First-principles data

Ta2O5 in I4/mmm | DFT-PBE | calculated smallest direct gap 1.662 eV [experimental value: Ta2O5 (Amm2): band gap 4.0 eV (powder, diffuse reflectance)]
CuNi2O3 in C2/m, -1.6% [001] uniaxial strain | SevenNet-l3i5 (machine-learned potential) | atomic volume 9 Å³ per atom
BaReO3 in P63mc, -2% isotropic strain within the (0001) plane | DFT-PBEsol | cell parameter a 5.626 angstrom | c-axis length 5.366 angstrom | theoretical density 8.387 g/cm³ | mean NN distance 2.159 angstrom | shortest bond length from Re to its first coordination sphere 2.006 angstrom | largest Re–ligand distance in the first coordination shell 2.025 angstrom
YSc2InN4 in P2/m | DFT-PBE (remark: doubtful: it includes the strain energy of another functional's geometry) | enthalpy of formation -1.3 eV/atom
rokühnite (H4FeO2Cl2) | DFT-r2SCAN | maximum site-projected spin moment 3.637 μ_B
CdCl2-type NiCl2 in R-3m | PBE+D3(BJ) | cell parameter a 3.449 angstrom | c-axis length 17.08 angstrom | theoretical density 3.670 g/cm³ | mean NN distance 2.383 angstrom | shortest bond length from Ni to its first coordination sphere 2.383 angstrom | largest Ni–ligand distance in the first coordination shell 2.383 angstrom [experimental value: a = 3.481, c = 17.3 Å (CdCl2 type, 298 K), density 3.55 g/cm³ (hexagonal, 298 K)]
CdZn3Te4 in P-43m | DFT-PBEsol (remark: without LO-TO splitting) | highest optical phonon frequency at Γ 177 cm⁻¹
orthorhombic germanium monosulfide in Pnma, +1.2% isotropic strain within the (100) plane | DFT (LDA) (remark: without LO-TO splitting) | highest optical phonon frequency at Γ 309 cm⁻¹
hexagonal diamond tin in P63/mmc | GFN1-xTB (tight binding) (remark: without LO-TO splitting) | highest optical phonon frequency at Γ 224 cm⁻¹ [experimental value: Sn (β-Sn, I41/amd): highest zone-centre phonon 132.5 cm⁻¹ (Γ5 mode, neutron scattering)]
L11 PtCu in R-3m | DFT-PBE | atomic volume 14 Å³ per atom
GeHf3O8 in P3 | DFT-PBEsol | atomic volume 27 Å³ per atom
RbLiSO in P3m1 | DFT-PBE | atomic volume 23 Å³ per atom
Ba4Zr3TaO12 in Im-3m | DFT (LDA) | theoretical density 7.021 g/cm³ | mean NN distance 2.218 angstrom | cell parameter a 8.271 angstrom | avg. NN distance at the Ta site (6 neighbors) 2.009 angstrom
rock-salt aluminum nitride | PBE+D3 | static relative permittivity 19 [experimental value: AlN (P63mc): static permittivity 8.9]
SnSi3C4 in P-43m, -0.8% [111] uniaxial strain | DFT (LDA) | cell parameter a 4.483 angstrom | theoretical density 4.626 g/cm³ | mean NN distance 1.916 angstrom | shortest bond length from Sn to its first coordination sphere 2.082 angstrom | largest Sn–ligand distance in the first coordination shell 2.087 angstrom | average lateral strain 0.112 %
AuCd in P63/mmc | DFT-PBEsol | electronic DOS in a window of about ±0.2 eV centered on the Fermi energy 0.266 states/eV per atom | avg. Fermi velocity v_F 11.26 10⁵ m/s